Calculated properties

WGe2 (001) (space group I4/mmm), 8.2 Å thick film by DFT-PBE → density of states within about 0.2 eV of the Fermi level 0.632 states/eV per atom
MnP-type IrSi (001), 12.5 Å thick film by DFT-r2SCAN → density of states within about 0.2 eV of the Fermi level 0.426 states/eV per atom
InAu2BiSb2 (11-20) (space group R3m), 7.0 Å thick film by DFT-PBE → density of states within about 0.2 eV of the Fermi level 0.440 states/eV per atom
Ni2Cu3 (110) (space group I4/mmm), 7.0 Å thick film by DFT-PBE (remark: doubtful) → density of states within about 0.2 eV of the Fermi level 1.000 states/eV per atom
gupeiite (Fe3Si), (110) surface plane, 3.9 Å thick film by WC → density of states within about 0.2 eV of the Fermi level 1.088 states/eV per atom, spin polarisation near the Fermi level -51.91 %, largest spin moment on one atom 2.718 μB
HfTa4C5 (100) (space group C2/m), 4.6 Å thick film by DFT-PBEsol → density of states within about 0.2 eV of the Fermi level 0.581 states/eV per atom
PtNi3 (space group C2/m) by DFT-PBEsol → density of states within about 0.2 eV of the Fermi level 1.633 states/eV per atom, spin polarisation near the Fermi level -73.85 %, largest spin moment on one atom 0.708 μB
CoNiGe2 (010) (space group Pmc21), 11.9 Å thick film by DFT-PBE → density of states within about 0.2 eV of the Fermi level 0.395 states/eV per atom
TiSSe (space group P3m1), sheet, 2 layers by PBE+D3(BJ) → density of states within about 0.2 eV of the Fermi level 0.239 states/eV per atom
L11 NiCu (space group R-3m) by DFT-PBE → density of states within about 0.2 eV of the Fermi level 0.886 states/eV per atom, mean Fermi velocity 3.412 10⁵ m/s, spin polarisation near the Fermi level -24.66 %, largest spin moment on one atom 0.192 μB
TiNiSi2 (space group Pmn21), (100) surface, 5.7 Å film by DFT (LDA) → density of states within about 0.2 eV of the Fermi level 0.719 states/eV per atom
BaCr2As2 (space group I4/mmm) by DFT-r2SCAN (remark: not the ground state) → density of states within about 0.2 eV of the Fermi level 0.660 states/eV per atom, spin polarisation near the Fermi level -15.23 %, largest spin moment on one atom 2.509 μB; vs experiment: ordered moment = 1.88 μB (ThCr2Si2 type tetragonal, for Cr, 2 K, powder neutron diffraction)
delta′-Ti2N (001), 4.4 Å thick film by DFT-r2SCAN → density of states within about 0.2 eV of the Fermi level 0.508 states/eV per atom
WNbSi4 (001) (space group I41/amd), 8.0 Å thick film by DFT-PBEsol → density of states within about 0.2 eV of the Fermi level 0.439 states/eV per atom
CoNi2Si6 (space group P-3m1) by WC → density of states within about 0.2 eV of the Fermi level 0.196 states/eV per atom
MoSi2-type Ti2Zn (110), 4.3 Å thick film by DFT-PBE → density of states within about 0.2 eV of the Fermi level 1.942 states/eV per atom
MoNi3 (100) (space group Pmmn), 6.4 Å thick film by PW91 → density of states within about 0.2 eV of the Fermi level 1.050 states/eV per atom
Li (001) (space group Fm-3m), 8.6 Å thick film by DFT-PBEsol → density of states within about 0.2 eV of the Fermi level 0.537 states/eV per atom
Hf2CSi (space group Imm2) by rev-vdW-DF2 → density of states within about 0.2 eV of the Fermi level 0.729 states/eV per atom, mean Fermi velocity 3.294 10⁵ m/s
SiC (10-10) (space group P63/mmc), 12.4 Å thick film by DFT-PBEsol → density of states within about 0.2 eV of the Fermi level 0.350 states/eV per atom
HfWTe8 (100) (space group P422), 19.8 Å thick film by DFT-PBEsol → density of states within about 0.2 eV of the Fermi level 0.530 states/eV per atom
IrCoSi4 (11-20) (space group R-3m), 5.8 Å thick film by DFT-PBEsol → density of states within about 0.2 eV of the Fermi level 0.524 states/eV per atom
CoNiGeSi (space group P21/m), (001) surface, 17.8 Å film by optB88-vdW → density of states within about 0.2 eV of the Fermi level 0.564 states/eV per atom
HfTi2Fe (space group P4/mmm) by WC → density of states within about 0.2 eV of the Fermi level 1.040 states/eV per atom, mean Fermi velocity 3.037 10⁵ m/s
D019 Mg3Sn (0001), 10.3 Å thick film by r2SCAN+SOC → density of states within about 0.2 eV of the Fermi level 0.366 states/eV per atom
Bi2O2Te (space group I4/mmm) by DFT-PBE → density of states within about 0.2 eV of the Fermi level 0.033 states/eV per atom
beta-ZrSi (space group Cmcm) by DFT-PBEsol → density of states within about 0.2 eV of the Fermi level 0.276 states/eV per atom
CuNi3, (111) slab, about 8 Å thick, with silver in place of the outermost copper by DFT-PBEsol → density of states within about 0.2 eV of the Fermi level 1.321 states/eV per atom, spin polarisation near the Fermi level -65.83 %, largest spin moment on one atom 0.543 μB
NbMoSe4 (space group Pmma), 2D form, 2 layers thick by PBE+rVV10L → density of states within about 0.2 eV of the Fermi level 0.673 states/eV per atom
RhCo (10-10) (space group R-3m), 6.1 Å thick film by DFT-PBEsol → density of states within about 0.2 eV of the Fermi level 1.641 states/eV per atom, spin polarisation near the Fermi level -31.56 %, largest spin moment on one atom 2.050 μB
ScAuGe (space group P63mc) by DFT-PBEsol (remark: doubtful) → density of states within about 0.2 eV of the Fermi level 0.183 states/eV per atom
body-centered cubic Au (111), 3.7 Å thick film by WC → density of states within about 0.2 eV of the Fermi level 0.410 states/eV per atom